- CuNiCo4 (space group F-43m), keeping the TiNiCo4 lattice: r²SCAN DOS within ~0.2 eV of EF 0.894 states/eV per atom, spin polarisation of the electronic states near the Fermi level -69.71 %, maximum local spin moment 2.025 Bohr magnetons
- brownmillerite Sr2In2O5 (space group Ima2), +2% uniaxial strain along [001], other dimensions held: HSE computed bandgap 2.31 eV
- K2N3I (space group P4/mbm): revM06 computed minimum direct band gap 6.710 eV
- V6CN2 (space group P312): HSE12 DOS within ~0.2 eV of EF 0.280 states/eV per atom, GH 166.6 GPa, Young's modulus (Voigt–Reuss–Hill average) 423.7 GPa, elastic stiffness constant C11 526.3 GPa, elastic stiffness constant C12 189.4 GPa, elastic stiffness constant C13 202.0 GPa
- MoIr3Al2 (space group P4/mmm): r²SCAN DOS within ~0.4 eV of EF 0.290 states/eV per atom
- BiSbTe2I2 (space group Pm): DFT-LDA computed minimum direct band gap 1.016 eV
- lead hafnium oxide (space group R3m), under biaxial strain of -0.75% in the (0001) plane: LDA (VWN) computed bandgap 2.99 eV [expt.: unstrained PbHfO3 (perovskite, Pbam): band gap = 3.4 eV (optical measurement)]
- MgCdSi2Sb4 (space group I-4): GGA-PBEsol Debye temperature from elastic constants 228.8 K
- ordered In0.5Ga1.5SSe2 (space group Cm): r²SCAN average ε∞ 5.070, mean long-wavelength refractive index 2.252
- ordered Zn0.5Hg0.5Sn0.5Ge0.5P2 (space group I-4): SG4 elastic stiffness constant C33 108.5 GPa, elastic stiffness constant C44 51.38 GPa, highest zone-center phonon frequency of the computed cell 376.9 cm⁻¹, VRH Poisson's ratio 0.280, polycrystalline longitudinal elastic wave velocity vl 4.830 km/s, speed of sound (shear waves, polycrystal) 2.669 km/s
- ordered Mg2PbSe2.5S0.5 (space group C2/m): r²SCAN mh* (harmonic average over directions) 0.367 m₀, highest zone-center phonon frequency of the computed cell 307.6 cm⁻¹, formation energy referenced to the P-3m1 phases of Mg2PbS3 and Mg2PbSe3 3.196 meV per atom
- InBiTe2 (space group R3m): GGA-PBEsol (remark: without LO-TO splitting) maximum zone-center phonon frequency (no LO-TO splitting) 117 cm⁻¹
- Fe2Pd7 (space group Fmmm): HSE mean atomic volume 14.6 A^3/atom
- L12 TiRh3, -1.5% uniaxial deformation along [001]: GGA-PBEsol DOS within ~0.2 eV of EF 0.907 states/eV per atom, mean carrier speed at the Fermi energy 4.105 10⁵ m/s, strain-induced change in total energy 2.567 meV per atom, tension-positive uniaxial stress -3.993 GPa
- MgAgSe2O6 (space group C2/m), ε = +2.4% along [100], all other strain components zero: SevenNet-l3i5 (machine-learned potential) strain-induced change in total energy 1.116 meV per atom, tension-positive uniaxial stress 0.930 GPa
- Pt3AuAl8 (space group Pm-3m): PET-MAD-S 1.6 (machine-learned potential) speed of sound (shear waves, polycrystal) 2.072 km/s, Debye temperature from elastic constants 268.1 K
- molybdenum triboride (space group R-3m): r²SCAN cell length a 5.206 Å, unit cell dimension c 9.350 Å, ρ 5.829 g/cm^3, mean nearest-neighbor separation 1.871 Å, distance from boron to the closest atom in its first coordination shell 1.719 Å, longest B bond length in the first coordination shell 1.743 Å
- Pb3ZrTi2O9 (space group P4mm): GGA-PBEsol (remark: doubtful: it relaxed to a cell whose proportions differ from the given one's by over 8%) Debye temperature from elastic constants 326.2 K
- Ca2MgSe3 (space group Immm): EV93 average ε∞ 5.596, mean long-wavelength refractive index 2.366
- Pd5In (space group P-62m): AM05 mean atomic volume 15.3 A^3/atom
- PbCd2Te3 (space group Pmn2_1): HSE12s computed minimum direct band gap 1.958 eV
- RbZnAlBr6 (space group P312): PET-OMAD-S (machine-learned potential) GH 7.46 GPa, Young's modulus (Voigt–Reuss–Hill average) 19.54 GPa, elastic stiffness constant C11 37.81 GPa, elastic stiffness constant C12 16.15 GPa, elastic stiffness constant C13 10.57 GPa, elastic stiffness constant C33 17.73 GPa
- Sr3CaRh6Zn2 (space group R3m): GGA-PBEsol mean atomic volume 18.2 A^3/atom
- Bi2Si2O7 (space group C2/m): optB88-vdW mean atomic volume 14.3 A^3/atom
- BaMg2O3 (space group Immm): HSE mean atomic volume 13.1 A^3/atom
- ordered GaP0.8Sb0.2 (space group I-4): GGA-PBEsol (remark: without LO-TO splitting) maximum zone-center phonon frequency (no LO-TO splitting) 375 cm⁻¹
- ScHfW4 (space group F-43m): DFT-LDA mean atomic volume 17.5 A^3/atom
- BaSrZnB2O6 (space group Cm): GGA-PBEsol (remark: without LO-TO splitting) maximum zone-center phonon frequency (no LO-TO splitting) 1232 cm⁻¹
- NaCdPTe4 (space group I-4): DFT-LDA mean atomic volume 34.0 A^3/atom
- Sc2YAl3N6 (space group P3m1): optB86b-vdW (remark: doubtful: it includes the strain energy of another functional's geometry) formation energy per atom -1.62 eV per atom
- ordered Mg0.5Hg0.5Te (space group I-42d): PET-OMat-S (machine-learned potential) incompressibility 35 GPa
- ZrTeS4 (space group P2/m): PET-OMat-S+D3(BJ) (machine-learned potential) (remark: without LO-TO splitting) maximum zone-center phonon frequency (no LO-TO splitting) 313 cm⁻¹